Calculated properties

## gallium telluride, two-dimensional crystal
HSE06+D3(BJ) results
CBM depth below vacuum: 3.60 eV

## Ti8Mo4CN3 in No. 164, at 12 GPa
PBEsol results
DOS near EF (about ±0.4 eV): 0.816 states/eV per atom

## SiGe3 in No. 187
AM05 results
mean atomic volume: 22.3 Å³/atom

## silicon carbide in No. 187, biaxially strained by +2.4% in the (0001) plane
r2SCAN+rVV10 results
E_strained − E_unstrained: 33.79 meV/atom
average in-plane stress (σxx + σyy)/2 (tensile > 0): 15.30 GPa

## TaMoS4 in P-6m2, +1.5% biaxial strain in the (0001) plane, other dimensions held
rev-vdW-DF2 results
DOS near EF (about ±0.2 eV): 0.404 states/eV per atom

## SnGeSc2Sb2S8 in No. 21, biaxially strained by +4.5% in the (001) plane
PBEsol results
mean atomic volume: 23.2 Å³/atom

## sodium borohydride in No. 63
r2SCAN+D3(BJ) results
computed band gap: 7.18 eV

## TaNbCo3Cu3 in No. 187, biaxially strained by -1.2% in the (11-20) plane
PBEsol results
computed band gap: 0.00 eV

## V2ReRu in No. 225
PBE results
DOS near EF (about ±0.2 eV): 0.980 states/eV per atom

## TiHfO4 in No. 65, biaxially strained by +0.8% in the (001) plane
PBEsol results
lattice parameter a: 6.675 Å
lattice parameter b: 6.730 Å
lattice constant c: 3.077 Å
mass per unit volume: 6.977 g/cm³
average nearest-neighbor distance: 1.990 Å
minimum distance from O to its nearest neighbors: 1.969 Å
observed: unstrained TiHfO4 (Pbcn): density 7.21 g/cm³

## wurtzite GaP in P63mc
PBE results
remark: without LO-TO splitting
maximum zone-center phonon frequency (no LO-TO splitting): 355 cm^-1
observed: GaP (F-43m): highest zone-centre phonon 366 cm⁻¹ (300 K, infrared reflectivity)

## In2GaAlAs4 in No. 115
PBE results
compression modulus: 55 GPa